Simulation summary

compound & symmetry & method & remark & result & lab value \\
\hline
CoF4 & I4/mmm & r²SCAN+U & the magnetic order is undecided & net magnetization 0.00 μB per atom & - \\
L10 CrPt & - & r²SCAN & - & largest local moment 3.06 μB; magnetization 0.00 T; absolute DOS spin polarization at E$_{F}$ 0.0 %; ferromagnetic stabilization energy relative to the lowest competing magnetic order -429 meV per magnetic atom & CrPt (CuAuI type, P4/mmm): ordered moment 2.24 μB (for Cr, 300 K, atomically ordered) \\
Ba$_{3}$LaFeO$_{5}$ & R3m & r²SCAN+U & - & net magnetization 0.00 μB per atom & - \\
BaCoMnOS$_{2}$ & P2$_{1}$/m & HSE06 & - & net magnetization 0.00 μB per atom & - \\
Mg4Ir5Ga3 & I-4m2 & r²SCAN & - & volume 14.6 Å³/atom & - \\
Ag2ZnI4 & I-4 & HSE06 & - & calculated minimum vertical gap between the valence and conduction bands 3.16 eV & - \\
BaMgSi & P4/nmm & HSE06 & - & calculated bandgap 0.00 eV & - \\
InTeI & P2$_{1}$/c & PBE & - & volume 45.3 Å³/atom & volume 38.96 Å³/atom (diffraction) \\
SrGaSn & P$\bar{6}$m2 & r²SCAN & - & net magnetization 0.00 μB per atom & - \\
Nd2Mg3Te5 & P3m1 & r²SCAN+rVV10 & 4f moments left out & net magnetization 0.00 μB per atom & - \\
Sc$_{2}$Zr$_{2}$B$_{5}$C & P$\bar{3}$m1 & r²SCAN & - & mass density 4.86 g/cm3; formation energy ΔE$_{cp}$ relative to the most competing phases 27 meV per atom; cohesive energy 6.72 eV atom⁻¹; D(E$_{F}$) 0.28 per eV per atom & - \\
MnIr$_{3}$Si$_{2}$ & P2$_{1}$/m & r²SCAN & - & compression modulus 192 GPa & - \\
Ti$_{2}$NbFe$_{3}$C & I4$_{1}$/amd & r²SCAN & - & ΔE$_{f}$ -0.37 eV atom⁻¹ & - \\
gamma-Li$_{3}$PS$_{4}$ & - & HSE06 & - & calculated bandgap 3.95 eV & - \\
NdAlH$_{6}$ & R$\bar{3}$m & r²SCAN & 4f levels left out & calculated minimum vertical gap between the valence and conduction bands 3.25 eV & - \\
Li$_{2}$MnOSe & P4/mmm & r²SCAN+rVV10 & - & largest local moment 3.87 μB; magnetization 0.00 T; ferromagnetic stabilization energy relative to the lowest competing magnetic order -182 meV per magnetic atom & - \\
Rb2Li14Pb3O14 & Immm & r²SCAN & - & volume 11.2 Å³/atom & - \\
rock-salt RbF & Fm-3m & r²SCAN+U+rVV10 & - & mass density 3.98 g/cm3 & density 3.844 g/cm³ (NaCl structure, 298 K, X-ray density, X-ray diffraction) \\
anti-K2NiF4-type K$_{4}$OBr$_{2}$ & - & r²SCAN & - & net magnetization 0.00 μB per atom & - \\
Cu$_{3}$Mo$_{2}$Cl$_{9}$ & P1 & r²SCAN+rVV10 & - & mass density 3.94 g/cm3; formation energy ΔE$_{cp}$ relative to the most competing phases 21 meV per atom; cohesive energy 3.56 eV atom⁻¹ & - \\
Au$_{3}$Sn & Pmmn & r²SCAN & - & volume 19.2 Å³/atom & - \\
NaLi$_{3}$Si$_{4}$ & Cc & PBE & - & net magnetization 0.00 μB per atom & - \\
CaThPt2Sb2 & P-4m2 & optB86b-vdW & - & net magnetization 0.00 μB per atom & - \\
SrPdTeF & P4/nmm & r²SCAN & - & net magnetization 0.00 μB per atom & - \\